Simulation summary

orthorhombic bismuth vanadium tetraoxide in Cmmm by PBEsol (remark: without LO-TO splitting) => highest optical phonon frequency at Γ 682 cm^-1 [measured: BiVO4 (C2/c): highest zone-centre phonon = 820 cm⁻¹ (powder, symmetric V-O stretching, Raman-active modes only, Raman spectroscopy)]
pyrite-type platinum diantimonide in Pa-3 by r2SCAN (remark: without LO-TO splitting) => highest optical phonon frequency at Γ 202 cm^-1 [measured: highest zone-centre phonon = 202 cm⁻¹ (single crystal, 295 K, far-infrared reflectivity)]
orthorhombic BaCaNb2O6 in Amm2 by SevenNet-0 (machine-learned potential) (remark: without LO-TO splitting) => highest optical phonon frequency at Γ 637 cm^-1
B1 indium mononitride by RPBE (remark: without LO-TO splitting) => highest optical phonon frequency at Γ 236 cm^-1 [measured: InN (F-43m): highest zone-centre phonon = 457 cm⁻¹ (film, Raman scattering)]
BeSeO4 in I-4, on the lattice of BeSO4 by PBEsol (remark: without LO-TO splitting) => highest optical phonon frequency at Γ 871 cm^-1
orthorhombic NbMoCo2Si2 in Pmn2_1 by MACE-MPA-0 (machine-learned potential) (remark: without LO-TO splitting) => highest optical phonon frequency at Γ 403 cm^-1
CuAu-ordered InGaSb2 in P-4m2 by CHGNet 0.3.0 (machine-learned potential) (remark: without LO-TO splitting) => highest optical phonon frequency at Γ 135 cm^-1
monoclinic Sc3InAl2N6 in Cm, -1.5% equibiaxial strain in (001) by PBEsol (remark: without LO-TO splitting) => highest optical phonon frequency at Γ 721 cm^-1
hexagonal Ge3Si in P-6m2 by GFN1-xTB (tight binding) (remark: without LO-TO splitting) => highest optical phonon frequency at Γ 371 cm^-1
cubic YRh3C in Pm-3m, +3% strain along the [111] axis, no transverse cell relaxation by PBEsol (remark: without LO-TO splitting) => highest optical phonon frequency at Γ 347 cm^-1
trigonal SnSi2Ge3 in P3m1 by SevenNet-l3i5 (machine-learned potential) (remark: without LO-TO splitting) => highest optical phonon frequency at Γ 332 cm^-1
cubic silver tantalate in Pm-3m, biaxially strained by -3% in the (001) plane, cell otherwise fixed by PBEsol (remark: without LO-TO splitting) => highest optical phonon frequency at Γ 705 cm^-1
WMoS4, sheet, under an in-plane biaxial strain of +0.75% by PET-OMat-S (machine-learned potential) (remark: without LO-TO splitting) => highest optical phonon frequency at Γ 443 cm^-1
CdRhGe3 in I4mm by PET-OMat-S (machine-learned potential) (remark: without LO-TO splitting) => highest optical phonon frequency at Γ 220 cm^-1
AlScCl6 in R3 by PET-OMat-S+D3(BJ) (machine-learned potential) (remark: without LO-TO splitting) => highest optical phonon frequency at Γ 393 cm^-1
hexagonal Ba5As3H in P6_3/mcm by PET-OMAD-S (machine-learned potential) (remark: without LO-TO splitting) => highest optical phonon frequency at Γ 588 cm^-1